First-principles data

monoclinic Lu₃In₂As₅ (No. 12) was studied in LDA, where its volume equals 22.1 Å^3/atom.

Within PBE, GaAlNP (Pmm2) (remark: without LO-TO splitting) is found to have a highest Γ-point phonon frequency of 551 cm⁻¹.

rhombohedral ordered LiTa₀.₅Nb₀.₅O₃ (No. 148) (-0.5% [112̄0] uniaxial strain) was studied in PBEsol, where its volume equals 10.5 Å^3/atom.

Within MS2, orthorhombic ordered Ge₀.₈₇₅Si₀.₁₂₅ (No. 35) (-1% (001) biaxial strain) is found to have an E_strained − E_unstrained of 2.687 meV atom⁻¹ and a mean in-plane stress σ∥ (positive = tensile) of -1.898 GPa.

Within PBEsol, B2 CoFe (Pm-3m) (-2.4% biaxial strain in the (001) plane) (remark: without LO-TO splitting) is found to have a highest Γ-point phonon frequency of 258 cm⁻¹.

monoclinic Zr₂TiPtSi₄ (No. 6) (-1% (100) biaxial strain) was studied in r²SCAN, where its volume equals 16.0 Å^3/atom.

Within PBE+D3(BJ), In4Se3S (P3m1) (-1% uniaxial strain along [1-100]) is found to have a volume of 28.1 Å^3/atom.

Within LDA, 2H-WTe₂ (+2.4% (0001) biaxial strain) is found to have a theoretical band gap Eg of 0.63 eV. Experimentally, WTe2 (Pmn21) has a band gap of 0.07 eV (nanostructure, 1 layer, micro-focus laser ARPES at 30-40 K).

hexagonal NaLiSO₄ (No. 173) was studied in AM05 (remark: doubtful: it includes the strain energy of another functional's geometry), where its formation energy equals -1.84 eV atom⁻¹.

monoclinic Co₃Ni₂Si₁₀ (No. 12) was studied in PBEsol, where its formation energy equals -0.57 eV atom⁻¹.

tetragonal ZnGeO₂ (No. 129) was studied in r²SCAN (remark: doubtful: it includes the strain energy of another functional's geometry), where its formation energy equals -1.09 eV atom⁻¹.

Within PBEsol, tetragonal Na₅NiSO₂ (No. 123) (-1% (100) biaxial strain) is found to have a volume of 18.1 Å^3/atom. Experimentally, unstrained Na5NiSO2 (P4/mmm) has a volume of 18.99 Å³/atom (diffraction).

Within PBE, orthorhombic Pt₃Fe₂Ni (No. 25) (remark: doubtful: it includes the strain energy of another functional's geometry) is found to have a formation energy of -0.17 eV atom⁻¹.

orthorhombic ZrO₂ (No. 29) was studied in PBE (remark: doubtful), where its average electron effective mass equals 1.27 m0.

rhombohedral MnCdSn₂O₆ (No. 146) (constrained to the CaCdSn₂O₆ lattice) was studied in PBE, where its mean NN distance equals 2.132 Å and its avg. NN distance at the Mn site (6 neighbors) equals 2.325 Å.

PtNiSi (F-43m) (at 20 GPa) was studied in PBE (remark: without LO-TO splitting), where its highest Γ-point phonon frequency equals 318 cm⁻¹.

Within GFN1-xTB (tight binding), monoclinic SnGe₆Pb (No. 6) (+1% (100) biaxial strain) is found to have a volume of 27.5 Å^3/atom.

orthorhombic Hf₄SiC (No. 74) was studied in r²SCAN (remark: doubtful: it includes the strain energy of another functional's geometry), where its formation energy equals -0.41 eV atom⁻¹.

Within SevenNet-l3i5 (machine-learned potential), Sr2TiSnO6 (I4/m) is found to have a formation energy of -2.68 eV atom⁻¹.

Ta2O5 (Pmm2) (-1% biaxial strain in the (001) plane) was studied in r²SCAN, where its average electron effective mass equals 0.59 m0.

Within SevenNet-0 (machine-learned potential), Na2AuCuO4 (Amm2) is found to have a volume of 14.9 Å^3/atom.

Pb3Si3P8 (P-6) was studied in PBE, where its theoretical band gap Eg equals 0.00 eV.

Sc4GaN5 (R-3m) was studied in PET-MAD-S 1.6 (machine-learned potential), where its lowest optical phonon frequency at Γ (imaginary shown as negative) equals 98.13 cm⁻¹.

Within PET-OMat-S (machine-learned potential), tetragonal ordered Ta₀.₅Nb₀.₅O₂ (No. 113) is found to have a lowest optical phonon frequency at Γ (imaginary shown as negative) of 107.9 cm⁻¹.